First-principles data

rigid-ion Morse (force field) run on titanium orthosilicate (Cmmm), at p = 15 GPa finished: mean atomic volume = 8.9 Å³ per atom
rVV10 run on iron thiogallate (C2/m) finished: heat of formation = -0.68 eV per atom
HSE06+D3(BJ) run on SnHfTa2S8 (P2/m) finished: mean atomic volume = 20.0 Å³ per atom
MACE-MPA-0 (machine-learned potential) run on Ti2Pt3 (C2/m) finished: Hill-averaged shear modulus GH = 76.02 GPa, E_VRH = 203.1 GPa, Poisson's ratio (Hill) = 0.336, polycrystalline P-wave velocity = 4.607 km/s, transverse wave speed cT in a polycrystalline solid = 2.292 km/s, elastic-constant Debye temperature TD = 306.3 K
LDA run on RbNaPtC2 (P3m1) (remark: without LO-TO splitting) finished: highest optical phonon frequency at Γ = 1810 cm⁻¹
PBEsol run on Be2SnGeP4 (I-4) finished: frequency of the lowest Γ-point optical mode (negative values denote imaginary frequencies) = 111.7 cm⁻¹
GAM run on CaC2-type barium dioxide, -2% uniaxial deformation along [100] finished: mean atomic volume = 17.3 Å³ per atom [experiment: unstrained BaO2 (I4/mmm): volume 16.52 Å³/atom (diffraction)]
rSCAN run on LaYCN2O2 (P3m1), at p = 10 GPa finished: calculated energy band gap = 4.31 eV
PBEsol run on CsAcS2 (P63/mmc) (remark: doubtful) finished: hole effective mass (harmonic mean over directions) = 1.231 mₑ
MACE-MPA-0 (machine-learned potential) run on La2PtSe (P4/mmm) finished: mean atomic volume = 28.3 Å³ per atom
optB88-vdW run on Sr6Bi3IBr2 (C2/m), +4.5% biaxial strain in the (001) plane finished: energy relative to the unstrained structure = 20.58 meV/atom, average in-plane stress (tensile positive) = 1.739 GPa
rVV10 run on Se4O9 (R-3), -1% biaxial strain in the (0001) plane (remark: without LO-TO splitting) finished: highest optical phonon frequency at Γ = 715 cm⁻¹
r2SCAN run on K2Pd2PtTe4 (C2/m) finished: hole effective mass (harmonic mean over directions) = 0.786 mₑ
PET-OMAD-S (machine-learned potential) run on Ga3Al2P2Sb3 (R3m) finished: frequency of the lowest Γ-point optical mode (negative values denote imaginary frequencies) = 33.99 cm⁻¹
r2SCAN run on Ba2LuWO6 (C2/m) (remark: without LO-TO splitting) finished: highest optical phonon frequency at Γ = 799 cm⁻¹
optB88-vdW run on TaTi2C (P63/mmc), in the TaMo2C lattice finished: near-Fermi-level density of states (DOS, window half-width ≈ 0.2 eV) = 0.904 states/eV per atom